Compound	Space group	Case	Theory	Remark	Result	lab value
CuAu-type NbIr	-	-	r2SCAN+rVV10	-	average volume per atom 15.7 A^3/atom	volume = 15.67 Å³/atom (diffraction)
Cu2MnIn	Fm-3m	-	BEEF-vdW	-	spin moment of manganese 3.83 μB	-
alpha-MoSi₂	-	-	GGA-PBE	-	formation enthalpy -0.49 eV atom⁻¹	formation enthalpy = -132 kJ/mol (298 K, Knudsen effusion)
orthorhombic GdMnO₃	-	-	B3LYP	-	calculated bandgap energy 2.57 eV	band gap = 1.2 eV (UV-visible absorption)
zinc indium sulfide Zn₃In₂S₆	P3m1, No. 156	-	PBE0	-	formation enthalpy -0.78 eV atom⁻¹	-
B2 CsI	-	-	HSE06+D3	-	TO phonon frequency at Γ 66.2 cm⁻¹	zone-centre TO phonon = 62 cm⁻¹ (infrared reflectivity oscillator fit)
B20 RuGe	P213	-	r²SCAN	-	lattice constant a 4.855 angstrom	a = 4.85 Å (cubic)
CaB3O3(OH)5·4H2O	P21/c	-	B3LYP	-	lattice constant a 8.502 angstrom; lattice constant b 12.339 angstrom; c-axis lattice parameter 10.734 angstrom; β angle 113.81 degrees	-
HoIr intermetallic	Pm3̄m, No. 221	-	rVV10	-	average volume per atom 20.4 A^3/atom	volume = 19.36 Å³/atom (diffraction)
B2 NiGa	Pm-3m	-	vdW-DF-cx	-	lattice constant a 2.883 angstrom	a = 2.879 Å (β, CsCl type)
TiRh intermetallic	P4/mmm, No. 123	-	rev-vdW-DF2	-	spin moment of titanium 0.00 μB	-
rock-salt ZrC	-	-	revTPSS	-	compressional wave velocity v_p 8.29 km/s; transverse sound speed c_T 5.06 km/s; Θ_D 707 K	longitudinal speed of sound = 8.24 km/s (298 K), Debye temperature = 649 K (calorimetric, per gram-atom basis, average or preferred value, low-temperature heat capacity)
rock-salt RbF	Fm-3m	-	PBE0	-	highest Γ-point phonon frequency including LO-TO splitting 263 cm⁻¹; longitudinal optical phonon frequency at the Γ point 263 cm⁻¹	zone-centre LO phonon = 286 cm⁻¹ (infrared reflectivity oscillator fit)
HgSO₄	Pmn2₁, No. 31	-	vdW-DF2	-	lattice constant a 6.785 angstrom; lattice constant b 4.959 angstrom; c-axis lattice parameter 5.018 angstrom	a = 6.572, b = 4.778, c = 4.812 Å (diffraction, on the paper's own axes)
PtS	P42/mmc	-	GGA-PBE	-	average volume per atom 19.1 A^3/atom	volume = 18.36 Å³/atom (diffraction)
BiTaO4	Pnna	-	RPBE	-	formation enthalpy -2.07 eV atom⁻¹	-
cubic perovskite KNiF₃	-	-	r2SCAN+U	-	lattice constant a 4.016 angstrom	a = 4.012 Å (cubic perovskite, X-ray diffraction)
CaGeO₃ perovskite	Pnma, No. 62	-	r2SCAN+D3	-	elastic stiffness c33 355 GPa; elastic stiffness c44 136 GPa; elastic stiffness c66 152 GPa	-
scheelite-type PbMoO₄	-	geometry optimized with r2SCAN	G0W0@PBE	-	calculated lowest direct bandgap 4.40 eV	-
orthorhombic Sb₂Se₃	-	-	r²SCAN	-	compressional wave velocity v_p 2.43 km/s; transverse sound speed c_T 1.37 km/s; Θ_D 137 K	Debye temperature = 240 K (orthorhombic)
ferroelectric SrBi₂Nb₂O₉	-	-	PBE+D3	-	average volume per atom 13.8 A^3/atom	volume = 13.53 Å³/atom (diffraction)
K₄Ge(P₂S₆)₂	C2/c, No. 15	-	RPBE	it relaxed far from the starting structure	lattice constant a 14.104 angstrom; lattice constant b 8.497 angstrom; c-axis lattice parameter 25.138 angstrom; β angle 105.86 degrees	-
RbBi2	Fd-3m	-	vdW-DF3-opt2	-	compressional wave velocity v_p 2.46 km/s; transverse sound speed c_T 1.17 km/s; Θ_D 118 K	Debye temperature = 127 K (single crystal, calorimetric, low-temperature specific heat)
epsilon-FeSi	P213	-	r2SCAN0	-	calculated bandgap energy 0.83 eV	band gap = 0.06 eV (electrical transport)
iseite (Mn₂Mo₃O₈)	-	-	vdW-DF3-opt2	-	average volume per atom 11.3 A^3/atom	volume = 11.48 Å³/atom (293 K, diffraction)
Bi₂O₂Se	I4/mmm, No. 139	-	HSE06+D3	-	lattice constant a 3.832 angstrom; c-axis lattice parameter 11.981 angstrom	a = 3.891, c = 12.21 Å (quoted from Boller 1973)
calcium iron oxide Ca₂Fe₂O₅	Pnma, No. 62	-	AM05	-	lattice constant a 5.405 angstrom; lattice constant b 14.634 angstrom; c-axis lattice parameter 5.516 angstrom	a = 5.39, b = 14.68, c = 5.64 Å (diffraction, on the paper's own axes)
rock-salt LiBr	Fm-3m	on the r2SCAN structure	HISS	-	calculated lowest direct bandgap 6.78 eV	band gap = 7.9 eV
CuCd(SeO₃)₂	P2₁/c, No. 14	-	vdW-DF-cx	-	spin moment of copper 0.59 μB	-
olivine LiMgPO₄	-	-	revPBE+D3	-	high-frequency dielectric constant 2.70	-
orthorhombic Ta₃N₅	-	-	r2SCAN-L	-	average volume per atom 12.9 A^3/atom	volume = 12.82 Å³/atom (diffraction)
sodium indium telluride NaInTe₂	I4/mcm, No. 140	-	LAK	-	formation enthalpy -0.71 eV atom⁻¹	-